Calculated properties

Q: What does TPSS give for cubic zinc selenide?
A: The volume is 23.0 Å^3/atom.
In experiments on it, the volume is 22.55 Å³/atom (diffraction).

Q: What does GGA-PBEsol give for Cu3Rh (Pm-3m)?
A: The computed Eg is 0.00 eV.

Task: estimate the GW (G0W0@PBE) result for InAlP2 (P3m1) (-0.8% biaxial strain in the (0001) plane).
Answer: computed Eg 2.04 eV
When Al0.5In0.5P (alloy, F-43m) is measured, the smallest direct gap is 2.61 eV (film, 6e+17 carriers per cm³, p-type cladding layer in laser structure, photoreflectance).

Task: estimate the GGA-PBE result for NbCo2Ga (P4/mmm).
Answer: DOS within ~0.2 eV of EF 0.763 states/eV per atom and Fermi-surface average of vF 3.676 10⁵ m/s

Task: estimate the GLLB-SC result for rock salt strontium oxide.
Answer: computed Eg 6.95 eV
Measurements on it find a band gap of 5.7 eV.

Task: estimate the GGA-PBEsol result for B1 calcium oxide.
Answer: lattice parameter a 4.776 Å, volumetric mass density 3.419 g/cm^3, mean nearest-neighbour (NN) spacing 2.388 Å and mean separation ⟨d⟩ between oxygen and its 6 closest neighbors 2.388 Å
Measurements on CaO (Fm-3m) find a = 4.802 Å (NaCl type) and a density of 3.35 g/cm³ (halite, calculated from molar volume).

Task: estimate the GGA-PBE result for CaMgS2 (P4/mmm).
Answer: harmonic average of the effective mass of holes over crystal directions 0.464 m₀ and CaS–MgS mixing energy (Fm-3m endmembers as reference) 74.16 meV per atom

Task: estimate the r²SCAN result for titanium (Ti) (Fm-3m).
Answer: DOS within ~0.2 eV of EF 1.557 states/eV per atom and Fermi-surface average of vF 3.490 10⁵ m/s

Task: estimate the GGA-PBEsol result for PbHgO2 (R-3m).
Answer: volume 20.4 Å^3/atom

Q: What does GGA-PBEsol give for cubic indium phosphide (F-43m) (-1% isotropic strain within the (111) plane)?
A: The lattice parameter a is 5.852 Å, the volumetric mass density is 4.833 g/cm^3, the mean nearest-neighbour (NN) spacing is 2.531 Å, the shortest P–neighbor distance in the first coordination shell is 2.531 Å, the maximum distance from P to its first-shell neighbors is 2.542 Å and the relative change in the (111) interplanar spacing is 0.616 %.
Experiment gives unstrained InP (F-43m) a density of 4.81 g/cm³. Experiment gives unstrained InP (cubic, F-43m) a = 5.869 Å.

Task: estimate the WC result for wurtzite gallium arsenide.
Answer: computed minimum vertical band gap 0.366 eV
In the lab, GaAs (F-43m) shows a band gap of 1.4 eV (300 K).

Q: What does GGA-PBEsol give for 1T-lithium titanium disulfide (+0.8% isotropic strain within the (11-20) plane)?
A: The EPC constant λ is 0.715 and the electron mean free path at room temperature is 1.913 nm.

Task: estimate the GGA-PBEsol result for TaMo2 (P-3m1).
Answer: direction-averaged ρλ 7.426 10⁻¹⁶ Ω m², basal-plane ρλ 7.719 10⁻¹⁶ Ω m², c-axis resistivity scaling figure of merit (ρ0λ) 6.901 10⁻¹⁶ Ω m², Voigt-Reuss-Hill Poisson ratio ν_VRH 0.318, polycrystalline longitudinal elastic wave velocity vl 5.562 km s⁻¹ and transverse elastic wave velocity in the polycrystal 2.873 km s⁻¹

Task: estimate the GGA-PBE result for bcc tantalum.
Answer: DOS within ~0.4 eV of EF 1.315 states/eV per atom

Q: What does GGA-PBEsol give for θ-tantalum nitride (P-6m2) (under an applied pressure of 6 GPa)?
A: The volume is 10.5 Å^3/atom.
As measured, TaN (P-6m2) at ambient pressure has a volume of 10.78 Å³/atom (diffraction).

Task: estimate the rSCAN result for KSnAs (P63mc) (remark: doubtful: it includes the strain energy of another functional's geometry).
Answer: E_form -0.48 eV atom⁻¹

Task: estimate the GGA-PBE result for wurtzite AlN (P63mc) (+2% biaxial strain in the (0001) plane).
Answer: effective mass of electrons 0.28 m₀

Q: What does LDA give for TiMo (Pm-3m)?
A: The volume is 14.9 Å^3/atom.

Task: estimate the r²SCAN result for TiWIrCu (P4mm).
Answer: volumetric mass density 13.97 g/cm^3, mean nearest-neighbour (NN) spacing 2.613 Å, lattice parameter a 3.146 Å, c-axis length 5.853 Å and mean distance between the iridium site and the 14 closest atoms 2.834 Å

Q: What does GGA-PBEsol give for AuCuGe2 (P-3m1)?
A: The B0 is 108 GPa.

Q: What does LDA give for LaPb3 (Pm-3m)?
A: The E_form is -0.53 eV atom⁻¹.
As measured, it has a formation enthalpy of -206 kJ/mol (AuCu3 type, 298 K, calorimetry).

Q: What does LDA give for Mo3Ni (Pm-3m)?
A: The lowest q = 0 optical phonon frequency ν_opt (minus sign if imaginary) is 193.8 cm^-1.

Task: estimate the MACE-MPA-0 (machine-learned potential) result for HfWCN (P3m1).
Answer: lowest q = 0 optical phonon frequency ν_opt (minus sign if imaginary) 88.08 cm^-1

Q: What does GGA-PBEsol give for B2 ScAg (Pm-3m)?
A: The elastic stiffness constant C44 is 49.09 GPa, the Voigt-Reuss-Hill Poisson ratio ν_VRH is 0.333, the polycrystalline longitudinal elastic wave velocity vl is 4.592 km s⁻¹, the transverse elastic wave velocity in the polycrystal is 2.298 km s⁻¹ and the Debye characteristic temperature from elastic data is 285.9 K.

Task: estimate the WC result for PdAuSiSb (P3m1).
Answer: E_form -0.09 eV atom⁻¹

Task: estimate the PBE+SOC result for hcp lutetium (+2% axial strain along [0001] at fixed cross-section).
Answer: DOS within ~0.2 eV of EF 1.695 states/eV per atom and Fermi-surface average of vF 2.975 10⁵ m/s

Task: estimate the GW (G0W0@PBE) result for wurtzite gallium nitride (P63mc) (+1.6% isotropic strain within the (11-20) plane).
Answer: computed minimum vertical band gap 2.800 eV
When unstrained GaN (wurtzite, P63mc) is measured, the band gap is 3.4 eV (at Γ).

Task: estimate the PBE+D3(BJ) result for zinc blende boron phosphide (F-43m) (+0.75% [111] uniaxial strain).
Answer: energy relative to the unstrained structure 0.805 meV per atom and longitudinal stress in uniaxial tension (+) or compression (−) 3.116 GPa

Q: What does LDA give for Al2AsSb (P-4m2) (-1.2% uniaxial strain along [001])?
A: The energy relative to the unstrained structure is 0.717 meV per atom and the longitudinal stress in uniaxial tension (+) or compression (−) is -0.744 GPa.

Task: estimate the GGA-PBEsol result for zirconium monosulfide (ZrS) (P4/nmm).
Answer: computed Eg 0.00 eV
In experiments on ZrS (NaCl type, Fm-3m), the band gap is 0 eV (a metal, no gap).

Task: estimate the r²SCAN result for CsCl-type ZrRu.
Answer: intrinsic resistivity at 300 K 6.2 micro-ohm cm

Task: estimate the GGA-PBEsol result for NiAs-type SnCu (-2.4% isotropic strain within the (0001) plane).
Answer: lattice parameter a 4.023 Å, c-axis length 5.060 Å, volumetric mass density 8.533 g/cm^3, mean nearest-neighbour (NN) spacing 2.588 Å, shortest Sn–neighbor distance in the first coordination shell 2.645 Å and maximum distance from Sn to its first-shell neighbors 2.645 Å
When unstrained SnCu (NiAs type, P63/mmc) is measured, a = 4.198, c = 5.096 Å.